DFT results

rhombohedral Ru2Pt (space group R32, No. 155)
functional: MACE-MPA-0 (machine-learned potential)
volume: 14.3 Å³/atom

monoclinic Mo12Pt2AgAl (space group P2/m, No. 10), (010) plane strained biaxially by -1%
functional: MACE-MPA-0 (machine-learned potential)
volume: 15.6 Å³/atom

Pt2Ir2SiGe3 (space group Pm)
functional: MACE-MPA-0 (machine-learned potential)
volume: 15.9 Å³/atom

rhombohedral WTi4C5 (space group R-3m, No. 166), (10-10) plane strained biaxially by +3%
functional: DFT (PBE)
volume: 10.7 Å³/atom

orthorhombic ordered In0.4Ga0.4Al0.2N (space group C222_1, No. 20), ε_[010] = +1%, uniaxial
functional: DFT (PBE)
volume: 13.1 Å³/atom

monoclinic ordered Hf0.5Zr0.5SiO4 (space group P2, No. 3)
functional: DFT (PBE)
volume: 11.4 Å³/atom

platinum
functional: DFT (PBEsol)
volume: 15.1 Å³/atom
measured: volume = 15.09 Å³/atom (diffraction)

orthorhombic Ba2CaNb3O9 (space group Cmmm, No. 65), ε_[100] = -2%, uniaxial
functional: PET-OMAD-S (machine-learned potential)
volume: 13.2 Å³/atom

trigonal titanium dioxide (space group P3_121, No. 152), (0001) plane strained biaxially by +1%
functional: Buckingham (force field)
volume: 21.5 Å³/atom
measured: unstrained TiO2 (P42/mnm): volume = 10.39 Å³/atom (diffraction)

Bi2O2Se (space group I4/mmm), -4.5% uniaxial strain along [001]
functional: DFT (PBEsol)
volume: 17.8 Å³/atom
measured: unstrained Bi2O2Se (I4/mmm): volume = 18.49 Å³/atom (diffraction)

orthorhombic Ge3Si11 (space group Imm2, No. 44), at 6 gigapascals
functional: r²SCAN+rVV10
volume: 19.4 Å³/atom

Sn3Si (space group P3m1), -3% biaxial strain in the (0001) plane
functional: PBE+D3
volume: 30.5 Å³/atom

cubic lithium sulfide (space group Pn-3m, No. 224)
functional: DFT (r2SCAN)
volume: 23.7 Å³/atom
measured: Li2S (Fm-3m): volume = 15.62 Å³/atom (diffraction)

orthorhombic ordered Zr0.5Ti0.5Si (space group Pmm2, No. 25), at 15 gigapascals
functional: DFT (LDA)
volume: 14.1 Å³/atom

rhombohedral K6NbPSe8 (space group R3, No. 146)
functional: PET-MAD-S 1.6 (machine-learned potential)
volume: 31.9 Å³/atom

hexagonal bismuth tellurochloride (space group P6_3mc, No. 186)
functional: PET-OMat-S+D3(BJ) (machine-learned potential)
volume: 32.7 Å³/atom

orthorhombic magnesium silicon phosphide (space group Pna2_1, No. 33)
functional: r²SCAN+D4
volume: 20.7 Å³/atom
measured: MgSiP2 (I-42d): volume = 20.65 Å³/atom (diffraction)

Si3P4 (space group P63/m), at 0.5 GPa
functional: DFT (PBE)
volume: 21.6 Å³/atom

zinc-blende copper(I) bromide
functional: PBEsol+D3(BJ)
volume: 21.3 Å³/atom
measured: volume = 23.09 Å³/atom (diffraction)

tetragonal Cd7Si (space group P4/mmm, No. 123), ε_[001] = +0.5%, uniaxial
functional: PET-MAD-S 1.6 (machine-learned potential)
volume: 20.8 Å³/atom

DyPtBi (space group F-43m)
functional: MACE-MPA-0 (machine-learned potential)
volume: 25.3 Å³/atom

NiCu3 (space group Pm-3m)
functional: DFT (PBEsol)
volume: 11.0 Å³/atom

cubic sodium arsenide (space group Fm-3m, No. 225)
functional: DFT (PBEsol)
volume: 22.1 Å³/atom
measured: Na3As (P63/mmc): volume = 25.17 Å³/atom (diffraction)

rock-salt AgBr (space group Fm-3m)
functional: DFT (r2SCAN)
volume: 24.2 Å³/atom
measured: volume = 24.04 Å³/atom (diffraction)

monoclinic Sc2Al3B3N8 (space group Pm, No. 6), at 4 gigapascals
functional: DFT (PBEsol)
volume: 9.2 Å³/atom

tetragonal Pd2CoF6 (space group P4_2/mnm, No. 136)
functional: PBE+U
volume: 13.7 Å³/atom

tetragonal ordered Hf0.5Zr0.5N (space group P4/mmm, No. 123), ε_[100] = -1%, uniaxial
functional: DFT (PBEsol)
volume: 11.5 Å³/atom

orthorhombic AlB3N4 (space group Imm2, No. 44), at 3 gigapascals
functional: PBE+D3(BJ)
volume: 9.2 Å³/atom

rhombohedral ordered Mg0.5Cd0.25Zn0.25O (space group R3m, No. 160)
functional: SevenNet-l3i5 (machine-learned potential)
volume: 10.7 Å³/atom

ZrV3Si4 (space group Pm)
functional: DFT (PBE)
volume: 14.5 Å³/atom

monoclinic K2Sn2Se5 (space group C2/c, No. 15)
functional: PET-MAD-S 1.6 (machine-learned potential)
volume: 30.5 Å³/atom

cubic Ta3SiC4 (space group P-43m, No. 215)
functional: PET-OMAD-S (machine-learned potential)
volume: 13.0 Å³/atom